Computed values

At the PBEsol level, the (0001) surface of 4H-Ge in P63/mmc (6.6 Å film, hydrogen-capped) shows a nucleus-to-nucleus film thickness excluding hydrogen atoms of 4.003 Å and a shortest distance between non-H atoms of 2.442 Å. According to vdW-DF-cx, orthorhombic HgYCsSe3 in Cmcm, #63 has an average electron effective mass of 0.23 m_0. At the HSE06 level, Si substituting for Ga (site 1 of 2) in Ga2AlAs3 in P3m1 (1 in 8) shows a calculated maximum bandgap in the neighbourhood of the Fermi energy of 1.191 eV and a calculated energy gap between occupied and unoccupied states of 0.000 eV. At the PBEsol level, orthorhombic BiAlGaAs in I212121, #24 shows a mass density of 5.851 g/cm^3, an average distance from each atom to its closest neighbor of 2.541 Å, a lattice constant a of 6.014 Å, a lattice parameter b of 6.023 Å, a cell length c of 11.93 Å and an average distance from Bi to its 4 nearest neighbors of 2.722 Å. At the r2SCAN level, hexagonal PtLi2(11-20) surface in P6/mmm, #191 (12.5 Å film) shows an average DOS within approximately ±0.2 eV of the Fermi level of 0.236 states/eV per atom. At the PBEsol level, CsCl-type cobalt monoaluminide(110) surface (8.0 Å film) shows an average distance from each atom to its closest neighbor of 2.411 Å, a film thickness (nucleus to nucleus) of 6.184 Å and a separation of the closest pair of atoms of 2.380 Å. According to PET-MAD-S 1.6 (machine-learned potential), monoclinic Nb2VTaSe10 in Pm, #6 has a formation energy per atom of -0.47 eV atom⁻¹. At the PET-OMat-S (machine-learned potential) level, orthorhombic Ti2ZrN3(010) surface in Immm, #71 (8.8 Å film) shows a surface energy of 1.10 J/m^2. According to r2SCAN, orthorhombic Cu2Ti(001) surface in Cmcm, #63 (4.4 Å film) has a calculated E_gap of 0.00 eV. At the HSE06@PBE level, an isolated sheet of P-aurous bromide (1 layer) shows a calculated E_gap of 2.92 eV. According to PBE, the (010) surface of La2ScInO6 in P21/c (5.7 Å film) has a conduction band minimum below the vacuum level of 2.27 eV. At the PBE+D3(BJ) level, a C dopant on a N site in hexagonal GaBNP in P-6m2, #187 (1 in 9) shows a total spin moment m_s of the cell of 0.999 Bohr magnetons and a max. atomic spin moment m_s of 0.335 Bohr magnetons. According to PBEsol, monoclinic SnCdPbTe2Se in Cm, #8 has a mass density of 7.369 g/cm^3, an average distance from each atom to its closest neighbor of 2.942 Å, a lattice constant a of 18.73 Å, a lattice parameter b of 4.373 Å, a cell length c of 8.740 Å and a conventional unit-cell parameter β of 103.4 °. According to PBE, wurtzite indium monoantimonide(10-10) surface in P63mc, #186 (8.1 Å film) has an average distance from each atom to its closest neighbor of 2.825 Å, a film thickness (nucleus to nucleus) of 6.073 Å and a separation of the closest pair of atoms of 2.788 Å. At the PBEsol level, tetragonal copper cadmium germanium selenide shows a lattice constant a of 5.739 Å, a cell length c of 11.03 Å, a mass density of 5.741 g/cm^3, an average distance from each atom to its closest neighbor of 2.422 Å and a separation of the closest pair of atoms of 2.386 Å. Measurements on it find a = 5.747 Å (α, stannite type) and a density of 5.45 g/cm³ (α, stannite type). According to LDA, a Zn dopant on an Al site (site 3 of 6) in trigonal ordered AlP0.5As0.5 in P3m1, #156 (1 in 24) (remark: doubtful: the moment doesn't fit the electron count, so bands are partly filled on this k-mesh) has a total spin moment m_s of the cell of 0.556 Bohr magnetons and a max. atomic spin moment m_s of 0.114 Bohr magnetons. According to revPBE, a C dopant on a N site (site 5 of 8) in monoclinic In2ScYN4 in Pm, #6 (12.5% C) has a calculated maximum bandgap in the neighbourhood of the Fermi energy of 0.681 eV and a calculated energy gap between occupied and unoccupied states of 0.000 eV. At the revPBE+D3(BJ) level, tetragonal ordered Cs0.5Li0.5Br0.75Cl0.25 in P4mm, #99 shows a formation energy per atom of -1.97 eV atom⁻¹. According to PBEsol, orthorhombic Al2GaP2As in Imm2, #44 has a formation energy per atom of -0.48 eV atom⁻¹. According to r2SCAN, a Li dopant on an Ag site (site 1 of 5) in monoclinic Sn2CuAg5 in Pm, #6 (1 in 20) has an average DOS within approximately ±0.4 eV of the Fermi level of 0.254 states/eV per atom. According to HSE06@PBE, SOD-magnesium monoxide has a calculated E_gap of 4.44 eV. Experimentally, MgO (Fm-3m) has a band gap of 7.77 eV. At the PBEsol level, the (110) surface of MnFeNi2 in P4/mmm (7.4 Å film) shows an average DOS within approximately ±0.2 eV of the Fermi level of 0.861 states/eV per atom, a near-E_F spin polarization of -50.83 % and a max. atomic spin moment m_s of 4.082 Bohr magnetons. According to PBE, Ir2P in Fm-3m has a V/N of 14.6 Å3/atom. When Ir2P (Fm-3m) is measured, the volume is 14.19 Å³/atom (diffraction). At the PET-OMAD-S (machine-learned potential) level, orthorhombic PdTiSi2 in Pmc21, #26 shows a formation energy per atom of -0.56 eV atom⁻¹. At the PW91 level, rutile titanium(IV) oxide(110) surface (16.2 Å film) shows a VBM depth below vacuum of 7.30 eV. When the (110) surface of TiO2 (P42/mnm) is measured, the ionisation energy is 8.2 eV ((110) face). At the PBE+D3(BJ) level, trigonal vanadium(IV) sulfide in P-3m1, #164 shows a lattice constant a of 3.138 Å, a cell length c of 5.609 Å, a mass density of 3.994 g/cm^3, an average distance from each atom to its closest neighbor of 2.331 Å and a mean spacing of neighbouring layers of 5.609 Å. Experiment gives it a = 3.221, c = 5.755 Å (octahedral coordination). At the PBE+D3(BJ) level, orthorhombic Al2B2N2AsP in Pmm2, #25 shows a V/N of 14.5 Å3/atom. At the r2SCAN+rVV10 level, an In dopant on a Hf site in trigonal ordered Hf0.5Zr0.5SeTe in P-3m1, #164 (1 in 4) (remark: doubtful: it includes the strain energy of another functional's geometry) shows a substitutional energy of 2.75 eV. At the PBEsol level, tetragonal ordered Na0.5Li0.5Cl in P4/mmm, #123 shows an average electron effective mass of 0.42 m_0. At the PBEsol level, tetragonal CoFeCeGe2(100) surface in I-4m2, #119 (8.0 Å film) (remark: doubtful) shows an average DOS within approximately ±0.2 eV of the Fermi level of 1.161 states/eV per atom. At the PBE level, the (11-20) surface of ZnCd2Se2Te in P3m1 (8.8 Å film) shows a VBM depth below vacuum of 5.56 eV. According to MACE-MPA-0+D3(BJ) (machine-learned potential), monoclinic ordered Mg0.75Zn0.25O in C2/m, #12 has a V/N of 9.5 Å3/atom.